Simulation summary

Calculations on Nb5Mo3 (No. 123) (under 6 GPa) with r2SCAN+SOC yield a volume of 17 Å^3/atom. Calculations on NaAgSe (P63/mmc) with DFT (LDA) yield a volume of 21 Å^3/atom. With vdW-DF-C09, we obtain for MoSi (No. 198) a volume of 14 Å^3/atom. Calculations on BaCdOPo (No. 186) (+0.75% equibiaxial strain in (10-10)) with PET-MAD-S 1.6 (machine-learned potential) yield a volume of 29 Å^3/atom. Calculations on GeTiO4 (No. 14) with r2SCAN+D3(BJ)-ATM yield a volume of 10 Å^3/atom. Experiment gives Fe (Im-3m) a volume of 11.76 Å³/atom (298 K, diffraction). With vdW-DF-cx, we obtain for hcp elemental iron a volume of 10 Å^3/atom. With HISS, we obtain for VTiSiC3 (P3m1) a volume of 11 Å^3/atom. Measurements on unstrained CuInS2 (I-42d) find a volume of 21.04 Å³/atom (diffraction). With SOGGA, we obtain for roquesite (copper indium disulfide) (-1.5% equibiaxial strain in (001)) a volume of 20 Å^3/atom. Measurements on NaCl (Fm-3m) find a volume of 22.42 Å³/atom (295 K, diffraction). Calculations on NaCl (table salt) (No. 136) with DFT (r2SCAN) yield a volume of 30 Å^3/atom. With hybrid DFT (HSE06), we obtain for IrNiSi4 (R-3m) a volume of 14 Å^3/atom. Calculations on TiRu3 (No. 221) with hybrid DFT (HSE06) yield a volume of 14 Å^3/atom. With AM05, we obtain for InAl4PAs4 (No. 160) (+1.5% uniaxial strain parallel to [0001]) a volume of 24 Å^3/atom. With DFT (PBEsol), we obtain for MgSc2SiO6 (No. 148) a volume of 10 Å^3/atom. Calculations on TiNbSnC (P-3m1) with hybrid DFT (HSE06) yield a volume of 15 Å^3/atom. With DFT (LDA), we obtain for RbKH2I4 (No. 23) a volume of 32 Å^3/atom. With MS2, we obtain for Hf2N2S (No. 164) (under 6 GPa) a volume of 14 Å^3/atom. Calculations on TiWS2Te2 (No. 187) with optB88-vdW yield a volume of 22 Å^3/atom. With PET-OMat-S (machine-learned potential), we obtain for ScTiInAl (No. 139) a volume of 19 Å^3/atom. Calculations on AgBC4P2N2 (Cmm2) with DFT (r2SCAN) yield a volume of 22 Å^3/atom. With DFT (r2SCAN), we obtain for ScLa2Zn3 (P4/mmm) a volume of 23 Å^3/atom. Experiment gives unstrained MoN (P63mc) a volume of 10.01 Å³/atom (diffraction). Calculations on MoN (P63/mmc) (+2.4% biaxial strain in the (10-10) plane) with rMS-RPBEl yield a volume of 10 Å^3/atom. Calculations on Ba3Pt2AuAs3 (No. 155) with DFT (PBEsol) yield a volume of 26 Å^3/atom. Calculations on Ti3W (Immm) with EAM (force field) yield a volume of 17 Å^3/atom. Calculations on Cd3Hg2SSe4 (R3m) with r2SCAN+SOC yield a volume of 28 Å^3/atom. With DFT (PBEsol), we obtain for HfZr2Rh6Ga3 (Immm) a volume of 15 Å^3/atom. Calculations on Bi2O2S (bismuth oxysulphide) (No. 164) with LAK yield a volume of 19 Å^3/atom. With SevenNet-0 (machine-learned potential), we obtain for LaPtAs (No. 194) a volume of 23 Å^3/atom. With DFT (PBEsol), we obtain for ScTi5W2Zn4 (I4/mmm) a volume of 16 Å^3/atom. With SCAN, we obtain for AlNbO4 (aluminium niobate) (No. 119) (-1% equibiaxial strain in (001)) a volume of 11 Å^3/atom. Calculations on W2Ta (No. 65) with PET-OMat-S (machine-learned potential) yield a volume of 17 Å^3/atom. With HISS, we obtain for TiPd7 (Fm-3m) (+3% biaxial strain in the (001) plane) a volume of 15 Å^3/atom. Calculations on BaSrO2 (Pbcm) (2 + 2 superlattice) with rigid-ion Morse (force field) yield a volume of 19 Å^3/atom.